[SevenNet-l3i5 (machine-learned potential)] FePt (#166): volume per atom = 14 Å³/atom; vs experiment: FePt (P4/mmm): volume 13.80 Å³/atom (diffraction)
[PET-OMAD-S (machine-learned potential)] calcite-type AlBO₃: volume per atom = 8 Å³/atom; vs experiment: volume 7.91 Å³/atom (diffraction)
[LDA] BiSbS₂ (#156): volume per atom = 25 Å³/atom
[PET-OMat-S (machine-learned potential)] Sn₂CGe (#186): volume per atom = 23 Å³/atom
[CHGNet 0.3.0 (machine-learned potential)] TaRuO₄ (#65): volume per atom = 12 Å³/atom
[GGA-PBEsol] W₂O₃Te₃ (#35), at 4 GPa: volume per atom = 24 Å³/atom
[rev-vdW-DF2] BN (#187), -0.5% uniaxial strain along [11-20]: volume per atom = 9 Å³/atom; vs experiment: unstrained BN (F-43m): volume 5.91 Å³/atom (diffraction)
[PBE+D3(BJ)] W₂Mo₂S₇Se (#8), -1.2% biaxial strain in the (100) plane: volume per atom = 17 Å³/atom
[LDA] demicheleite-(Cl) (BiSCl): volume per atom = 24 Å³/atom; vs experiment: volume 25.79 Å³/atom (diffraction)
[GGA-PBEsol] CsLiCrO₄ (#216): volume per atom = 19 Å³/atom
[r²SCAN] HfTiO₄ (#47), -2% biaxial strain in the (001) plane: volume per atom = 11 Å³/atom
[GGA-PBE] Sb₂O₃ (#114): volume per atom = 17 Å³/atom; vs experiment: Sb2O3 (Fd-3m): volume 17.34 Å³/atom (diffraction)
[GGA-PBEsol] rutile-type RuO₂, at 1.5 GPa: volume per atom = 10 Å³/atom; vs experiment: RuO2 (P42/mnm) at ambient pressure: volume 10.45 Å³/atom (diffraction)
[PW91] Ag₂InTaO₅ (#99): volume per atom = 15 Å³/atom
[MACE-MPA-0 (machine-learned potential)] InP (R-3m), at 12 GPa (remark: doubtful: it relaxed to a cell whose proportions differ from the given one's by over 8%): volume per atom = 23 Å³/atom; vs experiment: InP (F-43m) at ambient pressure: volume 25.41 Å³/atom (diffraction)
[SevenNet-l3i5 (machine-learned potential)] layered hexagonal AlN (#194), -1.5% biaxial strain in the (10-10) plane: volume per atom = 10 Å³/atom; vs experiment: unstrained AlN (P63mc): volume 10.43 Å³/atom (diffraction)
[LDA] MgPb₂S₂Se (#71): volume per atom = 23 Å³/atom
[SevenNet-0+D3(BJ) (machine-learned potential)] PbBi₂ZrO₆ (#146), R3 order with 80% unlike pairs: volume per atom = 16 Å³/atom
[GGA-PBEsol] ScGaN₂ (#166), +1% biaxial strain in the (10-10) plane: volume per atom = 10 Å³/atom
[LDA] AgAsO₃ (#160) (remark: doubtful: it relaxed to a cell whose proportions differ from the given one's by over 8%): volume per atom = 10 Å³/atom; vs experiment: AgAsO3 (Pca21): volume 13.57 Å³/atom (diffraction)
[MACE-MPA-0 (machine-learned potential)] TiCo₆Si₂Ge₄ (#187): volume per atom = 13 Å³/atom
[GGA-PBEsol] AlBN₂ (#115), -3.6% biaxial strain in the (001) plane: volume per atom = 8 Å³/atom
[LDA] LaNi₂Ge₂ (#139), at 8 GPa: volume per atom = 16 Å³/atom
[GGA-PBE] Sr₃Ti₂SnO₉ (#123), +4.5% biaxial strain in the (001) plane: volume per atom = 14 Å³/atom
[GGA-PBE] NaCaAsO₄ (#62), +4.5% biaxial strain in the (001) plane: volume per atom = 16 Å³/atom; vs experiment: unstrained NaCaAsO4 (Pnma): volume 14.32 Å³/atom (173 K, diffraction)
[PET-MAD-S 1.6 (machine-learned potential)] Ga₅AlN₆ (#156): volume per atom = 11 Å³/atom
[LAK] A-type Y₂O₃: volume per atom = 14 Å³/atom; vs experiment: Y2O3 (Ia-3): volume 14.81 Å³/atom (diffraction)
[PET-OMat-S (machine-learned potential)] Nb₂AsP (#8), +2% uniaxial strain along [001]: volume per atom = 17 Å³/atom
[modified Tersoff (force field)] 2H-Si, +1.2% uniaxial strain along [1-100]: volume per atom = 20 Å³/atom; vs experiment: unstrained Si (Fd-3m): volume 20.02 Å³/atom (diffraction)
[GGA-PBE] ZnMgSSe (P3m1), at 1.5 GPa: volume per atom = 23 Å³/atom
[GGA-PBEsol] CdPtAgGa (#216): volume per atom = 16 Å³/atom
[Stillinger-Weber (force field)] Cd₃HgTe₄ (#156): volume per atom = 34 Å³/atom